| crystal | space group | case | observed | theory | result |
|---|---|---|---|---|---|
| CsI (cesium iodide) | Fm-3m, cubic | ε_biax = -3% in the (001) plane | unstrained CsI (Pm-3m): volume 47.62 Å³/atom (diffraction) | PET-MAD-S 1.6 (machine-learned potential) | volume 55.3 Å^3/atom |
| Zn3S2Se | P3m1, trigonal | at p = 3 GPa | - | PBEsol+U | volume 18.7 Å^3/atom |
| AlB6Sb7 | Fmm2, orthorhombic | - | - | PBE+D3(BJ) | volume 22.1 Å^3/atom |
| HfZr3O8 | Pmm2 | +2% biaxial strain in the (100) plane, other dimensions held | - | DFT (PBEsol) | energy relative to the unstrained structure 9.843 meV atom⁻¹; average in-plane stress (tensile positive) 7.224 GPa |
| Cs2Pb2Cl3Br3 | P4mm, tetragonal | - | CsPbBr1.5Cl1.5 (alloy, Pnma): band gap 2.72 eV | HSE06@PBE | calculated lowest direct bandgap 2.678 eV |
| Pb2MgMoO6 | Fm-3m | - | - | DFT (PBE) | electron band mass 0.91 m_e |
| MgLu2Ta | Fm-3m, cubic | - | - | DFT (PBEsol) | formation energy 0.35 eV per atom |
| CuInBr4 | C2/m, monoclinic | - | - | PBE+D3(BJ) | lattice parameter a 12.60 angstrom; b-axis length 3.890 angstrom; unit cell dimension c 6.663 angstrom; D_calc 5.145 g/cm3; mean nearest-neighbour distance 2.667 angstrom; interaxial angle β in the conventional cell 100.1 degrees |
| Ge6SSe2Te3 | C2/m | at 3 GPa | - | vdW-DF-cx | volume 23.3 Å^3/atom |
| AgAuCd2Bi2 | R3m | +1% biaxial strain in the (0001) plane | - | DFT (PBE) | strain perpendicular to the (0001) plane -1.282 % |
| MnNiInSn | F-43m | - | - | PET-OMat-S (machine-learned potential) | formation energy 0.31 eV per atom |
| TiAs (titanium arsenide) | P63/mmc, hexagonal | - | - | PET-OMat-S (machine-learned potential) | volume 17.5 Å^3/atom |